Computed values

Within GGA-PBE, LiNbO3 [Pnma] is found to have an atomic volume of 11 Å³ per atom. As measured, LiNbO3 (R3c) has a volume of 10.55 Å³/atom (diffraction).

Lu3AuN [Pm-3m] was studied in r²SCAN, where its atomic volume equals 19 Å³ per atom.

AgAuF5 [Imma] was studied in r²SCAN, where its formation enthalpy equals -1.2 eV per atom.

LiSmO2 [Pnma] was studied in r²SCAN (remark: 4f moments left out), where its magnetization M equals 0.0 μB/atom.

Ta2GaC [R3m] was studied in r²SCAN, where its formation enthalpy equals -0.6 eV per atom.

Within GGA-PBE, Li2PdTl [F-43m] is found to have a density of 7.87 g/cm³, an energy relative to competing phases of -38 meV/atom, a cohesive energy (E_coh) of 2.61 eV per atom and a total DOS at the Fermi energy of 0.38 per eV per atom.

YbCl2 [P63mc] was studied in r2SCAN+rVV10, where its magnetization M equals 0.0 μB/atom.

CoSn(BO3)2 [R-3] was studied in r2SCAN+U, where its theoretical band gap equals 3.6 eV.

Within r²SCAN, SrIrZn2 [Cmcm] (no spin) is found to have a theoretical band gap of 0.0 eV.

GdPd2Cd6 [R-3] was studied in GGA-PBE, where its density equals 9.07 g/cm³, its energy relative to competing phases equals 138 meV/atom, its cohesive energy (E_coh) equals 1.96 eV per atom and its total DOS at the Fermi energy equals 0.50 per eV per atom.

Na2NiO2 [Cmc21] was studied in GGA-PBE, where its atomic volume equals 12 Å³ per atom. Experimentally, it has a volume of 11.84 Å³/atom (diffraction).

Within r2SCAN+D4, rock-salt YS [Fm-3m] is found to have an atomic volume of 21 Å³ per atom. Measurements on it find a volume of 20.65 Å³/atom (diffraction).

Within r²SCAN, AuInCl4 [P21/c] is found to have an atomic volume of 28 Å³ per atom.

Within r2SCAN+rVV10, NaBiO2 [Fdd2] is found to have a formation enthalpy of -1.5 eV per atom.

CuTaF8 [C2/m] was studied in r²SCAN (remark: the magnetic order is undecided), where its magnetization M equals 0.2 μB/atom.

Ti2NiSb6 [I4/m] was studied in r²SCAN, where its magnetization M equals 0.1 μB/atom.